DFT results

ordered Sc2Te0.5S0.5 in Imma by DFT-PBEsol → cell volume per atom 22.2 Å3/atom
ScHI2 in Cmcm by r²SCAN+D3(BJ) → cell volume per atom 23.8 Å3/atom
Cd2HgSTe2 in I-4m2 by Stillinger-Weber (force field) → cell volume per atom 30.6 Å3/atom
Mo3Ta4 in C2/m by DFT-PBEsol → cell volume per atom 16.5 Å3/atom
CoMn3 in I4/mmm by DFT-PBEsol (remark: doubtful) → cell volume per atom 10.4 Å3/atom
W2Ta6Nb in Immm by DFT-PBEsol → cell volume per atom 17.2 Å3/atom
NaCuTiF6 in P312 by DFT-PBEsol → cell volume per atom 12.1 Å3/atom
Zr4Co4AlGa in C2/m by DFT-r2SCAN → cell volume per atom 15.7 Å3/atom
La2GeBr2 in C2/m by rev-vdW-DF2 → cell volume per atom 33.2 Å3/atom
KCrOsO6 in P312 by MACE-MPA-0 (machine-learned potential) (remark: not the ground state) → cell volume per atom 15.7 Å3/atom
Ba3SrBi4O10 in Pmc21 by DFT-r2SCAN → cell volume per atom 21.0 Å3/atom
D019 Co3Ti in P63/mmc by DFT-r2SCAN (remark: doubtful) → cell volume per atom 11.6 Å3/atom [measured: Co3Ti (Pm-3m): volume = 11.38 Å³/atom (diffraction)]
AlIn2As3 in C2 by DFT-HSE06 → cell volume per atom 26.5 Å3/atom
Al2ZnBa in R-3m by DFT-r2SCAN → cell volume per atom 26.2 Å3/atom
Sr2RbCsCl6 in Cmmm by rev-vdW-DF2 → cell volume per atom 34.2 Å3/atom
Na3Sr2CaSb2Bi in Amm2 by PET-OMat-S (machine-learned potential) → cell volume per atom 31.9 Å3/atom
InGa2AlP2As2 in Fmm2 by DFT-HSE06 → cell volume per atom 22.8 Å3/atom
Cd2K2SSe2 in C2/m by DFT-PBEsol → cell volume per atom 29.1 Å3/atom
CoVSi in Pnma by SevenNet-0 (machine-learned potential) → cell volume per atom 12.1 Å3/atom [measured: volume = 12.23 Å³/atom (293 K, diffraction)]
Nb3B4 in Immm by DFT-PBEsol → cell volume per atom 10.3 Å3/atom [measured: volume = 10.97 Å³/atom (diffraction)]
Sc3Ca2Li3 in Amm2 by DFT-HSE06 → cell volume per atom 26.6 Å3/atom
Mg2TiO4 in P-1 by DFT-PBEsol → cell volume per atom 11.6 Å3/atom
Al2InN3 in Cc by DFT-r2SCAN → cell volume per atom 11.9 Å3/atom
Sn3Ti3Zr2Hf in Amm2 by MACE-MPA-0 (machine-learned potential) → cell volume per atom 20.7 Å3/atom